First-principles data

crystal & symmetry & theory & result & expt. \\
\hline
MgNaBO$_3$ & No. 15 & r2SCAN+rVV10 & calculated E$_{gap}$ 4.63 eV & - \\
MgBe2P2 & P-3m1 & r²SCAN & bulk modulus 94 GPa & - \\
ordered TaGa$_{1.5}$Al$_{1.5}$ & No. 115 & the Boltzmann equation for a metal (r2SCAN, scaled by Ziman's formula, with PBEsol's spin-orbit correction) & r2SCAN Ziman electron-phonon resistivity at 77 K, SOC-corrected where applicable 4.58 μΩ·cm & - \\
Nb3AlC2 & P63/mmc & rev-vdW-DF2 & theoretical density 6.81 g/cm³; energy relative to competing phases -6 meV/atom; density of states at the Fermi level 0.28 per eV per atom & - \\
ZnMg$_2$S$_3$ & No. 36 & r2SCAN+rVV10 & bulk modulus 67 GPa & - \\
AgCr2Te4 & Fd-3m & r²SCAN & intermediate-to-maximum principal plasma frequency ratio 1; solar-weighted absorptance of a planar surface 63 %; daylight transmittance at a film thickness of 10 nm 45 %; localised surface plasmon Q factor (−ε$_1$/ε$_2$) for 633 nm light 0.00; spectral reflectance at 633 nm 31 %; absolute reflectance anisotropy between polarizations at 633 nm 0 points & - \\
Al$_2$SrO$_4$ & No. 173 & HSE & calculated minimum direct band gap 5.83 eV & Al2SrO4 (P21): band gap 6.5 eV \\
Ge2SiS6 & C2/c & perturbation theory (r2SCAN) & ε$_∞$ (AMSET input) 5.4 & - \\